Simulation summary

We ran PBEsol on Ba2SnO4 [I4/mmm] (on the lattice of Ba2PbO4) and found that its lowest optical-branch frequency at the BZ center (negative for an imaginary mode) is 68.93 cm-1, its mean electronic dielectric constant ε∞ is 4.428, its static refractive index n(0) averaged over directions is 2.104 and its birefringence n∥ − n⊥ relative to the optic axis is 0.012. We ran PBE on cubic HfO2 [Fm-3m] (remark: doubtful) and found that its lowest optical-branch frequency at the BZ center (negative for an imaginary mode) is 239.0 cm-1. We ran PET-MAD-S 1.6 (machine-learned potential) on Au2In2SeS3 [C2] and found that its lowest optical-branch frequency at the BZ center (negative for an imaginary mode) is 49.77 cm-1. When Al2PSb [R3m] (-1.5% biaxial strain in the (10-10) plane, other dimensions held) is calculated with PBEsol, the lowest optical-branch frequency at the BZ center (negative for an imaginary mode) is 62.45 cm-1. We ran PBEsol on a 2D sheet of Hf2ZrS2Se4 (+2.25% uniaxial strain in its plane, at right angles to a shortest lattice vector, other dimensions held) and found that its lowest optical-branch frequency at the BZ center (negative for an imaginary mode) is 49.64 cm-1. When K2Ag2SeTe [P4mm] (+2% biaxial strain in the (001) plane) is calculated with PBEsol, the lowest optical-branch frequency at the BZ center (negative for an imaginary mode) is 11.93 cm-1. We ran PBEsol on matlockite-type SrFCl [P4/nmm] and found that its lowest optical-branch frequency at the BZ center (negative for an imaginary mode) is 104.8 cm-1, its mean electronic dielectric constant ε∞ is 2.992, its static refractive index n(0) averaged over directions is 1.730 and its birefringence n∥ − n⊥ relative to the optic axis is -0.019. Experimentally, SrFCl (P4/nmm) has an electronic permittivity of 2.645 (along c) and a refractive index of 1.627 (tetragonal, at 589 nm, along c). When Sc3InAl2N6 [Cm] (-0.75% biaxial strain in the (001) plane) is calculated with PBEsol, the lowest optical-branch frequency at the BZ center (negative for an imaginary mode) is 141.2 cm-1. When In4AlN5 [I4/mmm] is calculated with r²SCAN, the lowest optical-branch frequency at the BZ center (negative for an imaginary mode) is -263.0 cm-1. We ran PET-OMat-S (machine-learned potential) on CuGaSn [I4mm] and found that its lowest optical-branch frequency at the BZ center (negative for an imaginary mode) is 27.47 cm-1. We ran CHGNet 0.3.0 (machine-learned potential) on matlockite (PbFCl) (-2.25% biaxial strain in the (001) plane, other dimensions held) and found that its lowest optical-branch frequency at the BZ center (negative for an imaginary mode) is 51.77 cm-1. When SnWO5 [Pmm2] is calculated with MACE-MPA-0 (machine-learned potential), the lowest optical-branch frequency at the BZ center (negative for an imaginary mode) is -96.14 cm-1.